Compound & Symmetry & Case & Method & Remark & Result & lab value \\
\hline
AgScSe2 & I41/amd & +1% uniaxial strain along [110] & GGA-PBE & - & strain-induced change in total energy 0.387 meV atom⁻¹; uniaxial tensile stress (negative in compression) 0.554 GPa & - \\
CaGe$_{2}$ & P6/mmm & - & r²SCAN & - & mean atomic volume 23.3 Å³ per atom & - \\
HfNb & Cmmm & - & PW91 & doubtful: it includes the strain energy of another functional's geometry & ΔH$_{f}$ 0.12 eV atom⁻¹ & - \\
InAlPSb & Pmm2 & - & GGA-PBE & - & lowest zone-centre optic mode frequency (negative when imaginary) 65.25 cm⁻¹ & - \\
WMo2S6 & Cm & +0.75% uniaxial strain along [010] & GFN1-xTB (tight binding) & - & theoretical band gap 1.26 eV & - \\
Ho3Mn2Te3Se4 & P63 & - & GGA-PBE & - & ΔH$_{f}$ -1.35 eV atom⁻¹ & - \\
LaSc$_{2}$S$_{4}$Br & P4/mmm & - & GGA-PBE & doubtful: it includes the strain energy of another functional's geometry & ΔH$_{f}$ -1.86 eV atom⁻¹ & - \\
coesite (SiO2) & C2/c & +0.75% biaxial strain in the (001) plane & r²SCAN & - & maximum distance from Si to its first-shell neighbors 1.626 Å; out-of-plane strain ε$_{⊥}$ for the (001) orientation -0.407 % & - \\
Cs$_{2}$MnVF$_{8}$ & P2/c & - & r²SCAN & - & total magnetic moment per atom 0.50 μ_B/atom & - \\
KScTi$_{2}$O$_{6}$ & Amm2 & - & PW91+U & - & theoretical band gap 2.75 eV & - \\
FeIr$_{3}$PtNi$_{3}$ & P-4m2 & - & GGA-PBE & - & theoretical band gap 0.00 eV & - \\
zinc-blende AlN & - & ε$_{biax}$ = +2% in the (111) plane, all other strains zero & GGA-PBE & - & lowest zone-centre optic mode frequency (negative when imaginary) 593.0 cm⁻¹; mean clamped-ion dielectric constant 4.725; directionally averaged long-wavelength refractive index 2.174; birefringence (n$_{e}$ − n$_{o}$) -0.017 & unstrained AlN (wurtzite, P63mc): refractive index 2.15 (300 K, infrared); unstrained AlN (zinc blende, F-43m): electronic permittivity 4.2 \\
Sr$_{2}$Fe$_{2}$OS$_{2}$F$_{2}$ & I4/mmm & -1% strain applied along the [100] axis & GGA-PBE & - & lattice parameter c 18.31 Å; D$_{calc}$ 4.551 g cm⁻³; mean NN distance 2.350 Å; shortest F–X distance (X in the first shell) 2.481 Å; maximum distance from F to its first-shell neighbors 2.495 Å; mean transverse normal strain 0.312 % & unstrained Sr2Fe2OS2F2 (tetragonal layered oxychalcogenide, I4/mmm): a = 4.036, c = 17.991 Å (300 K, neutron powder diffraction) \\
Zr$_{6}$GaAl$_{5}$ & C2/m & - & GGA-PBEsol & - & ΔH$_{f}$ -0.47 eV atom⁻¹ & - \\
MoSSe & - & 2D sheet, -1% in-plane biaxial strain & Stillinger-Weber (force field) & - & lowest zone-centre optic mode frequency (negative when imaginary) 134.5 cm⁻¹ & - \\
cubic LaCoO$_{3}$ & Pm-3m & - & GGA-PBEsol & - & mean density of states in a window of roughly ±0.2 eV centred on E$_{F}$ 0.830 states/eV per atom; spin polarization near the Fermi level -80.17 % & - \\
In4Al4NP7 & Cm & - & GFN1-xTB (tight binding) & - & mean atomic volume 22.6 Å³ per atom & - \\
wurtzite CdO & - & -2% (11-20) biaxial strain & GGA-PBEsol & - & mean atomic volume 16.1 Å³ per atom & unstrained CdO (Fm-3m): volume 12.95 Å³/atom (diffraction) \\
TaNb2VO10 & Amm2 & - & PET-OMat-S (machine-learned potential) & - & lowest zone-centre optic mode frequency (negative when imaginary) -70.51 cm⁻¹ & - \\
ZrNbMo2N4 & P2/m & -1.5% biaxial strain in the (001) plane & PET-OMat-S (machine-learned potential) & - & mean atomic volume 10.6 Å³ per atom & - \\
NaYAsBr & R3m & -2% (0001) biaxial strain & LDA & - & lowest zone-centre optic mode frequency (negative when imaginary) 78.08 cm⁻¹; mean clamped-ion dielectric constant 6.971 & - \\
Sc2Al2C2Sn & R3m & - & LDA & - & mean density of states in a window of roughly ±0.2 eV centred on E$_{F}$ 0.433 states/eV per atom & - \\
P-Cu$_{2}$WS$_{4}$ & - & -3% (001) biaxial strain & PBE+D3(BJ) & - & length of lattice vector a 5.218 Å; lattice parameter c 5.157 Å; D$_{calc}$ 5.194 g cm⁻³; mean NN distance 2.253 Å; shortest W–X distance (X in the first shell) 2.242 Å; maximum distance from W to its first-shell neighbors 2.242 Å & unstrained Cu2WS4 (P-42m): a = 5.415, c = 5.255 Å (powder XRD) \\
AlBN$_{2}$ & R3m & +1% strain applied along the [0001] axis & LDA & doubtful & hole conductivity effective mass (directional harmonic mean) 0.722 m_e & - \\
CoSO4 & Cmcm & -2.4% biaxial strain in the (100) plane & r²SCAN & - & mean atomic volume 10.7 Å³ per atom & unstrained CoSO4 (Pnma): volume 11.45 Å³/atom (diffraction) \\
double perovskite LiLa$_{2}$TaO$_{6}$ & - & +2% (001) biaxial strain & PET-MAD-S 1.6 (machine-learned potential) & - & strain-induced change in total energy 4.883 meV atom⁻¹; ⟨σ$_{∥}$⟩ (tension positive) 2.880 GPa & - \\
Pb$_{3}$V$_{4}$O$_{13}$ & R3m & - & PBE+U & - & mean atomic volume 13.4 Å³ per atom & - \\
BaAl$_{2}$ZrO$_{6}$ & R32 & - & GGA-PBE & - & average electron effective mass 1.20 m_e & - \\
W$_{4}$MoN$_{5}$ & P-6m2 & -0.5% strain applied along the [0001] axis & MACE-MPA-0 (machine-learned potential) & - & mean atomic volume 9.8 Å³ per atom & - \\
B2 NiAl & Pm-3m & - & GGA-PBEsol & - & B$_{0}$ 174 GPa & bulk modulus 158 GPa \\
InGaO$_{3}$ & R3c & +3% strain applied along the [0001] axis & MACE-MPA-0 (machine-learned potential) & without LO-TO splitting & highest optical phonon frequency at Γ 594 cm⁻¹ & - \\
Ba$_{2}$TiPbO$_{6}$ & Amm2 & -3% strain applied along the [100] axis & GGA-PBEsol & - & maximum distance from Ti to its first-shell neighbors 1.883 Å; mean transverse normal strain 1.265 % & - \\